Simulation summary

Formula & Symmetry & System & measured & Theory & Remark & Result \\
\hline
ordered ZnSe₀.₆Te₀.₄ & R3m & - & - & PET-OMat-S+D3(BJ) (machine-learned potential) & - & lowest optical-branch frequency at the BZ center (negative for an imaginary mode) 30.20 cm⁻¹ \\
SnS₂ & R3̄m & Fe atom occupying a Sn lattice site (Fe_Sn) (site 1 of 2), substituted fraction x = 1/12 & - & rVV10 & doubtful: the run may have ended in a false, metastable or unconverged electronic or spin state & substitutional energy 0.82 eV \\
Cs₄KCuBi₂ & R3̄m & - & - & HSE06 hybrid DFT & - & alloy formation enthalpy from the R3̄m parent compounds Cs₅CuBi₂ and K₅CuBi₂ 30.60 meV atom⁻¹ \\
Pd₇Cu₄In & P1̄ & (001) face, 19.8 Å thin film & - & r2SCAN+SOC & doubtful: it includes the strain energy of another functional's geometry & E_surf 1.54 J/m² \\
MgNi₂Te₃ & P6₃22 & - & - & DFT (PBEsol) & - & speed of sound (shear waves, polycrystal) 1.798 km/s; Debye temperature from elastic wave velocities 221.8 K \\
Cu₆MnWSe₈ & P4̄m2 & neutral Se-on-Cu antisite (Se_Cu) (site 2 of 3), 32-atom supercell & - & PBE0 & - & computed width of the largest electronic gap close to E_F 0.731 eV; computed gap between the highest occupied and lowest unoccupied levels 0.731 eV; total spin moment m_s of the cell 7 Bohr magnetons; highest spin magnetic moment among all atomic sites 4.132 Bohr magnetons \\
Sc₂ZrAl₆ & P6/mmm & neutral Al-on-Sc antisite (Al_Sc), 54-atom cell, μ_i = μ_i(pure element) & - & HSE06 hybrid DFT & doubtful: it includes the strain energy of another functional's geometry & E_form 1.98 eV \\
Sc₄Ge₂O & I4/mmm & (100) face, 6.2 Å thin film & - & HSE06 hybrid DFT & doubtful: it includes the strain energy of another functional's geometry & E_surf 1.29 J/m² \\
Ti₃VC₂N₂ & Cm & (010) face, 4.5 Å thin film & - & r2SCAN+D3(BJ)-ATM & - & workfunction 3.75 eV \\
SrZnBiF & P4/nmm & Ge atom occupying a Bi lattice site (Ge_Bi), substituted fraction x = 1/8 & - & r2SCAN meta-GGA & - & substitutional energy 0.05 eV \\
ZrTaSn₂Se₈ & P2/m & ultrathin sheet, layer number N = 1 & - & r2SCAN+D3(BJ) & doubtful & workfunction 5.53 eV \\
CuO & P42/mmc & - & CuO (C2/c): volume = 10.11 Å³/atom (diffraction) & SevenNet-0 (machine-learned potential) & - & atomic volume 11.1 Å^3/atom \\
pyrochlore In₂Ge₂O₇ & - & Co atom occupying an In lattice site (Co_In), substituted fraction x = 1/8 & undoped In2Ge2O7 (C2/m): band gap = 4.43 eV & DFT (PBEsol) & doubtful & computed width of the largest electronic gap close to E_F 0.710 eV \\
Fe4Co3Ni & R-3m & - & - & PBEsol+DMFT & - & maximum dynamically screened moment of a d shell in the paramagnetic state 2.450 Bohr magnetons; largest instantaneous d-shell moment m_inst 2.700 Bohr magnetons \\
HfZr₂N & Immm & (010) face, 8.8 Å thin film & - & DFT-LDA & - & density of states within about 0.2 eV of the Fermi energy 0.823 states/eV per atom \\
YScGa & P4/nmm & - & - & DFT (PBEsol) & without LO-TO splitting & highest optical phonon frequency at Γ 244 cm⁻¹ \\
wurtzite GaP & - & Ti atom occupying a Ga lattice site (Ti_Ga), substituted fraction x = 1/18 & - & DFT (PBEsol) & - & total spin moment m_s of the cell 1 Bohr magnetons; highest spin magnetic moment among all atomic sites 0.643 Bohr magnetons \\
K2HgSnSe4 & I-42m & - & - & PET-MAD-S 1.6+D3(BJ) (machine-learned potential) & - & E_f -0.90 eV/atom \\
La₅Si₃O & Fmmm & Sb atom occupying a Si lattice site (Sb_Si) (9-fold site), substituted fraction x = 1/12 & - & HSE06 hybrid DFT & - & density of states within about 0.4 eV of the Fermi energy 0.637 states/eV per atom \\
BaZrPd₂Sb₂ & P3̄m1 & - & - & DFT (PBEsol) & - & E_f -0.91 eV/atom \\
ordered Hf₀.₃₇₅Zr₀.₆₂₅N & R3̄m & Bi atom occupying a Zr lattice site (Bi_Zr) (site 3 of 3), substituted fraction x = 1/10 & - & SOGGA & - & density of states within about 0.4 eV of the Fermi energy 0.324 states/eV per atom \\
Zn₃Mo₂O₉ & P2₁/m & Fe atom occupying a Mo lattice site (Fe_Mo) (site 2 of 2), substituted fraction x = 1/4 & - & r2SCAN meta-GGA & - & total spin moment m_s of the cell 2 Bohr magnetons; highest spin magnetic moment among all atomic sites 1.352 Bohr magnetons \\
CsVMo₂O₈ & P3̄ & - & - & vdW-DF2 & - & highest spin magnetic moment among all atomic sites 1.591 Bohr magnetons \\
BaSr₃Ca₄Bi₄S₂ & Amm2 & - & - & PET-OMAD-S (machine-learned potential) & - & E_f -1.31 eV/atom \\